First-principles data

mBJ gives rhombohedral MgGeO3 in R32 (remark: doubtful) a hole mass (harmonic mean over directions) of 3.323 m_e.
PET-OMat-S (machine-learned potential) predicts that NbOTe in Cmmm has a shear modulus (Hill average) of 50.68 GPa and a Young's modulus (Hill average) of 132.9 GPa.
SCAN predicts that cubic Ti2MnOs in Fm-3m (at 3 GPa) has a net magnetic moment of 0.12 μB per atom.
GGA-PBEsol predicts that orthorhombic Ti2CN in Pmmm (ordered variant in Pmmm) has a volume of 9.6 Å³ per atom.
GGA-PBE gives tetragonal NaGaSe2 in I4/mcm a density of 4.364 g/cm³, a mean distance to the nearest neighbour of 2.653 Å, a lattice constant a of 7.690 Å, a lattice constant c of 6.450 Å and a mean distance from the Na site to its first shell of neighbours of 3.261 Å.
GGA-PBE gives rhombohedral HgZnSeTe in R3m (remark: doubtful) a lattice constant c of 21.45 Å.
r²SCAN gives orthorhombic PtCo2Si6 in Immm (remark: doubtful: it includes the strain energy of another functional's geometry) a formation energy of -0.44 eV per atom.
DFT-LDA predicts that tetragonal Ba2CaSn3O9 in P4/mmm (constrained to the Ba2CaTi3O9 lattice) has a hole mass (harmonic mean over directions) of 2.215 m_e.
GGA-PBEsol predicts that tetragonal HfTiVN3 in I4mm has a volume of 9.9 Å³ per atom.
GGA-PBE predicts that cubic Fe3ZnC in Pm-3m ((001)-plane biaxial strain: -0.8%) has a density of states within about 0.2 eV of the Fermi level of 0.714 states/eV per atom, a spin polarisation near the Fermi level of -72.68 %, a largest spin moment on one atom of 1.510 μB, an energy relative to the unstrained cell of 2.193 meV/atom and a mean in-plane stress, positive in tension of -3.889 GPa.
DFT-LDA gives rock-salt FeO a net magnetic moment of 1.98 μB per atom.
PET-OMat-S (machine-learned potential) gives trigonal YScInN3 in P3m1 a formation energy of -1.13 eV per atom.
GGA-PBE gives tetragonal CaSrTi2O6 in P4mm ((001)-plane biaxial strain: +1.5%) a strain normal to the (001) plane of -2.102 %.
PBE+U gives tetragonal GdMn4Al8 in I4/mmm a formation energy of -0.34 eV per atom.
PET-OMAD-S+D3(BJ) (machine-learned potential) gives cubic Cu2Se in Pn-3m a volume of 21.9 Å³ per atom. In the lab, Cu2Se (F-43m) shows a volume of 16.60 Å³/atom (diffraction).
GGA-PBEsol gives L12 Fe3Ni (-3.6% biaxial strain in (111), no Poisson relaxation) a mean distance to the nearest neighbour of 2.374 Å, a shortest distance from Fe to its first shell of neighbours of 2.374 Å and a longest distance from Fe to its first shell of neighbours of 2.434 Å.
EAM (force field) predicts that L10 AuAg (uniaxially strained by -3% along [100]) has a lowest optical phonon at the zone centre (negative if imaginary) of 93.54 cm⁻¹.
EAM (force field) gives tetragonal Fe9CoPd2 in P4/mmm ((001)-plane biaxial strain: -0.75%) a volume of 12.0 Å³ per atom.
r²SCAN gives orthorhombic Pb3HfSn2O9 in Cmmm a calculated smallest direct gap of 3.186 eV.
GGA-PBEsol gives NbP in I41md a volume of 15.5 Å³ per atom.
PET-OMat-S (machine-learned potential) predicts that orthorhombic BaIn2Al2 in Imm2 has a lowest optical phonon at the zone centre (negative if imaginary) of 37.71 cm⁻¹.
r²SCAN gives tetragonal Sn5Cu3O8 in P4mm (remark: doubtful: it includes the strain energy of another functional's geometry) a formation energy of -1.04 eV per atom.
GGA-PBE gives trigonal K3NaCr2O8 (uniaxially strained by -2% along [0001]) a mean transverse strain of 0.396 %.
GGA-PBEsol gives V2HfSi in Fm-3m (remark: doubtful) a formation energy of -0.18 eV per atom.
rev-vdW-DF2 gives SiBr3 in C2/m (+2.25% shear strain between [100] and [010]) a lowest optical phonon at the zone centre (negative if imaginary) of 22.14 cm⁻¹.
MACE-MPA-0 (machine-learned potential) predicts that rhombohedral CdZnO2 in R3m has a lowest optical phonon at the zone centre (negative if imaginary) of 62.93 cm⁻¹.
PET-MAD-S 1.6 (machine-learned potential) gives orthorhombic ZnSiN2 in Pna21 (-2% biaxial strain in the (010) plane) a volume of 10.0 Å³ per atom.
HSE06@PBE gives hexagonal WSSe in P-6m2 (P-6m2-type order, 7% pairs of dissimilar atoms) a calculated band gap of 0.86 eV. As measured, WSSe (P3m1) has an optical gap of 1.9 eV (film, 1 layer, 0 K, photoluminescence).
LAK predicts that KInHf2O6 in I-42m (at 4 GPa) has a calculated smallest direct gap of 2.409 eV.
rev-vdW-DF2 gives hexagonal VReSe4 in P-6m2 (at 6 GPa) a change in volume of -10.09 %.
rev-vdW-DF2 gives rhombohedral Hf2Si3C4Ge in R3m a lattice constant a of 3.192 Å, a lattice constant c of 46.49 Å, a density of 6.825 g/cm³, a mean distance to the nearest neighbour of 2.004 Å, a shortest distance from Hf to its first shell of neighbours of 2.063 Å and a longest distance from Hf to its first shell of neighbours of 2.258 Å.
GGA-PBEsol gives trigonal Sn2GeSi in P3m1 a formation energy of 0.10 eV per atom.